Simulation summary

Compound	Symmetry	Case	Functional	Remark	Result	measured
ordered AlAs$_{0.75}$P$_{0.25}$	P-43m	-	PBE	-	electron effective mass 0.30 m_e	-
Ti$_{3}$Cu$_{2}$Al	Pmmn	(010)-oriented surface, film thickness 4.2 Å	r²SCAN	doubtful: it includes the strain energy of another functional's geometry	surface energy 2.17 J/m2	-
CoSn$_{2}$	I4/mcm	(101)-oriented surface, film thickness 8.2 Å	PBEsol	-	density of states within about 0.2 eV of the Fermi level 0.693 states/eV per atom	-
FeB$_{4}$	Pnnm	(010)-oriented surface, film thickness 10.5 Å	WC	-	work function 5.84 eV	-
orthorhombic MgGeN$_{2}$	-	(100)-oriented surface, film thickness 11.0 Å	PBEsol	-	mean distance to the nearest neighbour 1.867 Å; distance between the film's outermost nuclei 9.365 Å; shortest distance between two atoms 1.757 Å	-
ZnSiP$_{2}$	R3m	(11-20)-oriented surface, film thickness 5.7 Å	PBEsol	-	work function 5.43 eV	-
Pb$_{2}$SnSeTe$_{2}$	Imm2	-	r²SCAN	-	formation energy -0.47 eV/atom	-
beta-Ga$_{2}$O$_{3}$	C2/m	(100)-oriented surface, film thickness 11.9 Å	PBE	-	electron affinity 4.98 eV	electron affinity 4 eV (single crystal, (100) face, photoemission spectroscopy)
GaAl2N3	P3m1	neutral N vacancy (next to 1 Al and 3 Ga), 24-atom cell, from the pure elements	PBEsol	-	formation energy 3.80 eV	-
InGa$_{2}$Sb$_{3}$	P3m1	sulfur incorporated on the antimony sublattice (next to 3 Ga and 1 In), 1 out of 12	PBE	-	lattice constant a 4.502 Å; lattice constant c 10.87 Å; mean distance from the doped site to its 4 nearest neighbours 2.643 Å; change in volume per atom -1.260 %	-
CoCu	P-6m2	-	PBEsol	-	elastic constant C12 176.7 GPa; elastic constant C13 102.4 GPa; elastic constant C33 330.6 GPa; elastic constant C44 52.95 GPa; largest spin moment on one atom 1.532 μB	-
ordered Sc$_{0.5}$In$_{0.5}$N	R-3m	neutral nitrogen-site vacancy (next to 3 In and 3 Sc), calculated in a cell of 32 atoms	r²SCAN	-	mean outward shift of the defect site's first shell of neighbours 0.036 Å; largest shift of a host atom 0.086 Å	-
AlGaMgO4	R3m	neutral Al-on-Ga antisite, 28-atom cell, from the pure elements	PBE	-	formation energy -3.20 eV	-
NaS2	I-42d	neutral Na vacancy (6-fold site), 24-atom cell	PBEsol+D3(BJ)	doubtful: the moment doesn't fit the electron count, so bands are partly filled on this k-mesh	net spin moment of the cell 0.515 μB; largest spin moment on one atom 0.048 μB	-
BeCd$_{3}$Zn$_{2}$S$_{6}$	P3m1	neutral zinc-on-cadmium antisite defect (site 2 of 3), 36-site supercell, all Δμ = 0 relative to the elemental phases	MACE-MPA-0 (machine-learned potential)	-	formation energy -0.48 eV	-
MoIr	R-3m	-	MACE-MPA-0 (machine-learned potential)	-	volume 15.0 Å³/atom	MoIr (Pmma): volume 14.64 Å³/atom (diffraction)
TaAl	Cmmm	(010) surface, 10.5 Å film	r²SCAN	doubtful: it includes the strain energy of another functional's geometry	surface energy 2.15 J/m2	-
Ta2VC3	C2/c	(010) surface, 4.6 Å film	PBE	-	density of states within about 0.2 eV of the Fermi level 0.545 states/eV per atom	-
GeSi6	Cm	neutral Si-on-Ge antisite (site 2 of 2), 42-atom cell	r²SCAN	-	mean outward shift of the defect site's first shell of neighbours -0.034 Å; largest shift of a host atom 0.036 Å	-
ordered Si$_{0.375}$Ge$_{0.625}$	P-42m	neutral germanium-site vacancy (next to 4 Ge), Si-rich chemical potentials, 32 atoms per supercell, biaxial ε$_{∥}$ = -1% in (001)	PBE	-	formation energy 2.58 eV	-
2H-MoS$_{2}$	-	indium incorporated on the molybdenum sublattice, biaxial ε$_{∥}$ = +1% on (0001), doping level 1/8	PBE+D3(BJ)	doubtful	net spin moment of the cell 0.319 μB; largest spin moment on one atom 0.045 μB	-
AuCu2I3	P3m1	neutral I vacancy (site 3 of 6), 36-atom cell	PBEsol	doubtful: the moment doesn't fit the electron count, so bands are partly filled on this k-mesh	calculated widest gap near the Fermi level 0.450 eV; calculated gap between filled and empty levels 0.000 eV	-
MnNiP	P-62m	arsenic incorporated on the phosphorus sublattice (next to 6 Mn and 3 Ni), 1 out of 9	PBE	-	lattice constant a 5.892 Å; lattice constant c 3.469 Å; mean distance from the doped site to its 9 nearest neighbours 2.469 Å; change in volume per atom 1.474 %	-
ZrSiN2F2	-	(010) film, about 7 Å thick (on the ordered crystal's own axes), with Cl for the outermost F	LDA	-	ionization potential 5.97 eV	-
MgP$_{2}$TiS$_{6}$	C2	two-dimensional crystal, number of layers: 2	HSE06	not the ground state	magnetic moment 0.20 μB/atom	-
C	-	sheet	r²SCAN	-	work function 4.26 eV	-
BiTaTe$_{4}$	Pmn2$_{1}$	(100)-oriented surface, film thickness 3.9 Å	PBE	-	ionization potential 5.44 eV	-
Al3Ga3As2P4	Cm	-	r2SCAN+D3(BJ)	doubtful: it includes the strain energy of another functional's geometry	energy of mixing from AlGaAs2 and AlGaP2 in the Cm structure -0.090 meV/atom	-
ordered Si$_{0.5}$Ge$_{2.5}$N$_{4}$	R-3m	-	MS2	doubtful: it includes the strain energy of another functional's geometry	formation energy -0.19 eV/atom	-
ordered Si$_{0.5}$Ge$_{0.5}$	P-3m1	arsenic incorporated on the germanium sublattice (next to 4 Si), 1 out of 16	PBEsol	doubtful	net spin moment of the cell 0.248 μB; largest spin moment on one atom 0.007 μB	-
Mg$_{2}$CdZn$_{2}$O$_{5}$	R3m	iron incorporated on the zinc sublattice (site 2 of 2), Fe doping level: 16.7%	r²SCAN	-	lattice constant a 3.272 Å; lattice constant c 40.96 Å; change in volume per atom 0.120 %	-
SnSb$_{2}$Se$_{2}$Te$_{2}$	R3m	two-dimensional crystal, 1-layer	LDA	doubtful	electron affinity 4.51 eV	-